Mg1 S6 Zn5 (P3m1) by PBE+D3(BJ) → calculated largest energy gap near the Fermi level 2.084 eV, calculated E_LUMO − E_HOMO 2.084 eV
S1 Se1 Sn1 (I41md) by r2SCAN → calculated largest energy gap near the Fermi level 0.974 eV, calculated E_LUMO − E_HOMO 0.974 eV; vs lab value: S1 Se1 Sn1 (alloy, P-3m1): band gap = 1.59 eV (nanostructure, diffuse reflectance)
hexagonal GaP by PBEsol0 → calculated largest energy gap near the Fermi level 2.766 eV, calculated E_LUMO − E_HOMO 2.766 eV; vs lab value: GaP (P63mc): band gap = 2.19 eV (nanostructure, film, 10 K, photoluminescence excitation)
I2 Li4 Pb1 Se2 (P4/mmm), Br atom occupying an I lattice site (8-fold site), substituted fraction x = 1/8 by PBE → calculated largest energy gap near the Fermi level 0.888 eV, calculated E_LUMO − E_HOMO 0.888 eV